Simulation summary

| Formula | Space group | System | Theory | Remark | Result | measured |
|---|---|---|---|---|---|---|
| TaNb2N3 | R32 | (10-10) surface, 4.4 Å film | PBEsol | - | avg. NN distance rNN 2.093 Å; slab thickness between the outermost nuclei 2.784 Å; minimum atomic pair distance r_min 2.042 Å | - |
| VAsBr | P3m1 | atomically thin sheet, 2 layers | PBE+D3(BJ) | - | magnetization M 0.19 Bohr magnetons per atom | - |
| HfZrTi₆N₈ | Amm2 | - | SevenNet-0 (machine-learned potential) | - | transverse sound velocity vt of the polycrystalline aggregate 4.287 km/s; Debye temperature ΘD from the average sound velocity 655.8 K | - |
| Mg₂AsCl | P3m1 | under -1.2% of biaxial strain in the (0001) plane (on the ordered crystal's own axes) | PBEsol | - | unit-cell parameter a 3.984 Å; c 6.539 Å | - |
| LuTaO₄ | Cmmm | - | PBEsol | - | V/N 12.8 A^3/atom | LuTaO4 (P2/c): volume 11.92 Å³/atom (diffraction) |
| Fe2RuPb | Fm-3m | (110) surface, 8.7 Å film | PBEsol | - | WF 4.38 eV | - |
| Zr₂TiS₃Se₃ | R3 | atomically thin sheet, 2 layers | LDA | doubtful | electron affinity (EA) 5.77 eV | - |
| LiVO₂(11-20) surface | R-3m | 4.1 Å film | PBEsol | - | avg. NN distance rNN 1.915 Å; slab thickness between the outermost nuclei 2.814 Å; minimum atomic pair distance r_min 1.882 Å | - |
| Ge4STeSe2 | Pm | - | r2SCAN+rVV10 | - | conduction-band effective mass 0.28 mₑ | - |
| NaCl-type LiI(1 1 0) surface | - | 17.0 Å film | PBEsol | - | E_vac − E_VBM 5.77 eV | LiI (Fm-3m): ionisation energy 7.3 eV (photoemission threshold) |
| alpha-MoSi₂(0 0 1) surface | I4/mmm | 11.7 Å film | rVV10 | doubtful: it includes the strain energy of another functional's geometry | surface energy γ 2.41 J m-2 | - |
| cubic ZnTe(1 1 0) surface | - | 6.6 Å film | PBE | - | surface energy γ 0.27 J m-2 | surface energy 0.56 J/m² ((110) face, fracture energy, fracture experiments) |
| ZnCd₂Sn₃O₆ | Cm | - | PBEsol | - | conduction-band effective mass 0.19 mₑ | - |
| Pb₃SeTe₂(0 0 1) surface | Immm | 13.4 Å film | PBE | - | electron affinity (EA) 4.07 eV | - |
| CdZn₂Se₃(11-20) surface | P3m1 | 8.1 Å film | LDA | - | avg. NN distance rNN 2.400 Å; slab thickness between the outermost nuclei 6.875 Å; minimum atomic pair distance r_min 2.349 Å | - |
| PtNiSi₂(1 1 0) surface | Pmc2₁ | 8.8 Å film | PBE | - | WF 4.81 eV | - |